DFT results

WIr₂ intermetallic (space group Pnma) / LDA / volume per atom 14.2 A^3/atom
KHf3Pd5 (space group P4/nmm) / r2SCAN+rVV10 / volume per atom 20.1 A^3/atom
TlCuRh2Se4 (space group R3m) / r2SCAN+rVV10 / volume per atom 20.6 A^3/atom
strontium zinc oxide (SrZnO₂) (space group Pnma) / r²SCAN / volume per atom 13.8 A^3/atom [experiment: volume 13.90 Å³/atom (diffraction)]
CeAgSi (space group P-62m) / r²SCAN / volume per atom 21.9 A^3/atom
calcium lanthanum platinum germanide (CaLaPtGe) (space group Amm2) / r²SCAN / volume per atom 25.3 A^3/atom
B2 ZnRh / r²SCAN / volume per atom 13.3 A^3/atom
Zr3Nb2Al3 (space group P63/mcm) / r²SCAN / volume per atom 19.3 A^3/atom
Ca₂BF₇ (space group C2/m) / r2SCAN+rVV10 / volume per atom 13.7 A^3/atom
rutile FeF₂ / r²SCAN / volume per atom 12.0 A^3/atom [experiment: volume 12.16 Å³/atom (diffraction)]
LaTiTa₅Mo₃ intermetallic (space group P4/nmm) / r²SCAN / volume per atom 18.8 A^3/atom
rhodium tin germanide (Rh₃Sn₃Ge₄) (space group Im-3m) / r²SCAN / volume per atom 18.2 A^3/atom